PBEsol predicts that LaSb<sub>2</sub>O<sub>4</sub>Br (P4/mmm) has a calculated direct gap E<sub>g</sub>,dir of 1.616 eV.
PBEsol gives monoclinic Mg6SeSTe4 (C2/m) a calculated direct gap E<sub>g</sub>,dir of 0.515 eV.
r2SCAN+SOC predicts that K2AgSb (Cmcm) (-0.75% uniaxial strain along [100]) has a calculated direct gap E<sub>g</sub>,dir of 1.601 eV.
HSE06 gives Hg2Zn4S5Se (R3m) (+2% biaxial strain in the (0001) plane, other dimensions held) a calculated direct gap E<sub>g</sub>,dir of 1.495 eV, a strain energy E<sub>s</sub> of 7.973 meV atom⁻¹ and a mean biaxial stress (tension positive) of 2.732 GPa.
HSE06 gives Ag<sub>4</sub>Zr<sub>2</sub>Se<sub>3</sub>S<sub>3</sub> (Cm) a calculated direct gap E<sub>g</sub>,dir of 1.674 eV and a directionally averaged hole effective mass (harmonic mean) of 0.787 m_0.
HSE06 predicts that Hg<sub>2</sub>Zn<sub>2</sub>Se<sub>3</sub>Te (Cm) (+2.4% equibiaxial strain in (001)) has a calculated direct gap E<sub>g</sub>,dir of 0.620 eV.
DD-RSH-CAM gives zinc-blende AlAs (F-43m) a calculated direct gap E<sub>g</sub>,dir of 2.858 eV. In the lab, it shows a smallest direct gap of 3.03 eV (zinc blende, 300 K).
sX-LDA predicts that LiGaSi<sub>2</sub>O<sub>6</sub> (C222) (lattice fixed to that of LiAlSi<sub>2</sub>O<sub>6</sub>) has a calculated direct gap E<sub>g</sub>,dir of 6.417 eV.
LDA predicts that CsRbGeBr<sub>4</sub> (I4mm) (+1% equibiaxial strain in (110)) has a calculated direct gap E<sub>g</sub>,dir of 1.183 eV.
DD-r2SCANH predicts that CdSnO<sub>3</sub> (R3c) has a calculated direct gap E<sub>g</sub>,dir of 3.365 eV. When CdSnO3 (Pnma) is measured, the optical gap is 3.0 eV (at an unstated temperature).
r2SCANh gives KGaGeSeS<sub>3</sub> (P1) a calculated direct gap E<sub>g</sub>,dir of 3.452 eV.
B3PW91 predicts that NaCa<sub>2</sub>AsO (P4/mmm) has a calculated direct gap E<sub>g</sub>,dir of 2.149 eV.
PBEsol gives Cs<sub>2</sub>Al<sub>2</sub>P<sub>2</sub>S (C2/m) (+1% equibiaxial strain in (001)) a calculated direct gap E<sub>g</sub>,dir of 2.005 eV.
SCAN0 gives ZnIr<sub>2</sub>S<sub>4</sub> (Fd-3m) a calculated direct gap E<sub>g</sub>,dir of 3.095 eV.
LC-ωPBE predicts that ordered SrS<sub>0.5</sub>Te<sub>0.5</sub> (R-3m) (lattice fixed to that of Ca<sub>2</sub>STe) has a calculated direct gap E<sub>g</sub>,dir of 7.419 eV.
HISS+SOC predicts that Ga<sub>3</sub>AlN<sub>2</sub>P<sub>2</sub> (Cm) has a calculated direct gap E<sub>g</sub>,dir of 1.429 eV.